Simulation summary

Chevrel-type Mo6CdS8, O(S) (next to 1 Cd and 3 Mo), 1/16 substitution / PBEsol / substitution energy: -0.78 eV
InSbSTe2 (Pm), sheet, 1 layer / rVV10 (remark: doubtful) / valence band maximum below the vacuum level: 5.60 eV
intermetallic LaRuSn, (001) thin film, ≈10-Å-thick layer with the outermost La substituted by Lu, indices in the ordered crystal's lattice basis / SG4 / work function Φ: 3.23 eV
D03 Mg3Y / HSE03 / mean density of states in a window of roughly ±0.4 eV centred on EF: 0.409 states/eV per atom
Cd4GaP7 (cadmium gallium phosphide) (P1), two dopants in close proximity / HSE06 (remark: doubtful) / pair interaction energy (negative = attractive): -0.040 eV
Ti3Cu4Si2 (titanium copper silicide) (P-62m) / LDA / mean density of states in a window of roughly ±0.2 eV centred on EF: 0.478 states/eV per atom
Ni2Zn2Ge (nickel zinc germanide), (10-10) thin film, ≈14-Å-thick layer with the outermost Ni substituted by Co, indices in the ordered crystal's lattice basis / r2SCAN / net magnetization: 0.12 μ_B/atom
Mn3Pt (Pm-3m) / mBEEF / theoretical band gap: 0.00 eV; vs measured: Mn3Pt (cubic L1_2, Pm-3m): band gap = 0 eV (metallic, no gap)
intermetallic In4Au3SnBi (P3m1) / r2SCAN / mean density of states in a window of roughly ±0.4 eV centred on EF: 0.340 states/eV per atom
delafossite AgInO2 (R-3m), Ti substituting for In, 1 in 7 / HSE06 / theoretical largest Eg near the Fermi energy: 1.689 eV / theoretical HOMO-LUMO energy gap ΔEHL: 0.000 eV; vs measured: undoped AgInO2 (R-3m): optical gap = 1.9 eV (optical onset)
intermetallic Co4NiCu3 (R-3m), neutral Va(Co) (next to 6 Co and 6 Cu), 32-atom supercell / r2SCAN / mean density of states in a window of roughly ±0.4 eV centred on EF: 0.754 states/eV per atom / DOS spin polarization near EF: -63.51 % / net magnetic moment of the simulation cell (spin only): 29.64 μ_B / maximum spin magnetic moment on a single atom: 1.951 μ_B
3R-CuAlO2, (11-20) slab, film 10.0 angstroms in thickness / rigid-ion Morse (force field) / surface energy per unit area: 1.50 J/m^2
ordered YGa1.5Al1.5 (R-3m), (0001) slab, film 9.3 angstroms in thickness / r²SCAN+rVV10 (remark: doubtful: it includes the strain energy of another functional's geometry) / surface energy per unit area: 1.25 J/m^2
TlCrVI6 (P312), (11-20) surface, 7.1 Å film / LDA (remark: doubtful: it includes the strain energy of another functional's geometry) / surface energy per unit area: 0.27 J/m^2
CaPdAs2 (calcium palladium arsenide) (Cmcm), (001) slab, film 6.9 angstroms in thickness / MS-B86bl / mean density of states in a window of roughly ±0.2 eV centred on EF: 0.494 states/eV per atom
intermetallic CsNa2Bi (P-3m1), (10-10) slab, film 9.7 angstroms in thickness / HSE06 / theoretical band gap: 0.16 eV